[HSE06@PBE] 4H-SnS2 (P63mc): computed electronic band gap = 1.91 eV [experiment: band gap = 2.22 eV (4-layer polytype, optical absorption)]
[LAK] InScN₂ (Pmmn) (remark: doubtful): conduction-band effective mass = 0.99 m_0
[r2SCAN meta-GGA] MnFe₂ (I4/mmm), (001) surface plane, film 5.3 angstroms in thickness (remark: doubtful: it includes the strain energy of another functional's geometry): surface energy σ = 1.97 J/m2
[HSE06@PBE] In3GaTe4 (Pm): computed electronic band gap = 0.79 eV